Simulation summary

Q: What does HSE06 give for cubic strontium ferrate(IV)?
A: The largest spin moment on one atom is 3.581 μB.
Experimentally, it has an ordered moment of 2.96 μB (for Fe, at 2 K, by neutron diffraction, on a single crystal).

Task: estimate the r²SCAN result for substitutional bromine on the arsenic site (6-fold site) in tungsten diarsenide (WAs2) in C2/m (1 out of 24).
Answer: density of states within about 0.4 eV of the Fermi level 0.429 states/eV per atom

Q: What does PBEsol give for the MgZrPdCu(1 1 0) surface in F-43m (11.3 Å slab) (remark: doubtful)?
A: The density of states within about 0.2 eV of the Fermi level is 0.771 states/eV per atom.

Task: estimate the rMS-RPBEl result for the (110) surface of ScFeAl2 in P4/mmm (6.2 Å film) (remark: doubtful).
Answer: spin polarisation near the Fermi level -5.61 %

Task: estimate the PBEsol result for a neutral bromine interstitial in KAs4O6Br in P6/mmm (36 atoms/cell).
Answer: net spin moment of the cell 1 μB and largest spin moment on one atom 0.373 μB

Task: estimate the HSE06 result for Al2SnTe in I-42d (remark: doubtful).
Answer: hole mass (harmonic mean over directions) 0.215 m_e

Q: What does PBEsol+DMFT give for a neutral vanadium monovacancy in VRh2Ga in I4/mmm (32 atoms/cell)?
A: The largest lasting moment of a d shell in the paramagnet is 0.421 μB and the largest instantaneous moment of a d shell is 1.826 μB.

Task: estimate the HSE06 result for the SrCoSeO6(11-20) surface in P312 (4.9 Å slab).
Answer: electron affinity 5.36 eV

Task: estimate the PBEsol result for Na substituting for Hg in AgCuHgGeTe4 in I-4 (1 in 5).
Answer: substitution energy -0.63 eV

Q: What does LDA give for a neutral aluminum-on-antimony antisite in Al4P2AsSb in Amm2 (32 atoms/cell)?
A: The net spin moment of the cell is 0.087 μB and the largest spin moment on one atom is 0.034 μB.

Q: What does HSE06 give for the K2HOCl(0 1 0) surface in P21/m (8.3 Å slab)?
A: The theoretical smallest direct gap is 4.895 eV.

Q: What does LDA give for the Li2CaGe(1 1 0) surface in Fm-3m (11.6 Å slab)?
A: The density of states within about 0.2 eV of the Fermi level is 0.260 states/eV per atom.

Task: estimate the r²SCAN result for substitutional magnesium on the indium site (site 2 of 2) in PdIn in P6/mmm (1 out of 18).
Answer: lattice constant a 5.599 Å, lattice constant c 4.475 Å, mean distance from the doped site to its 6 nearest neighbours 2.754 Å and change in volume per atom -0.313 %

Task: estimate the PBEsol+D3(BJ) result for the (0 0 1) surface of potassium cyanide (KCN) in Pmmn (5.3 Å slab) (remark: doubtful: it includes the strain energy of another functional's geometry).
Answer: surface energy 0.36 J/m²

Q: What does rSCAN give for substitutional silicon on the tin site (site 2 of 2) in BeCdSn2As4 in I-4 (1 out of 8) (remark: doubtful: it includes the strain energy of another functional's geometry)?
A: The substitution energy is 0.00 eV.

Task: estimate the PBEsol result for the Ga3Al2P4Sb(0 1 0) surface in Imm2 (7.9 Å slab).
Answer: surface energy 0.80 J/m²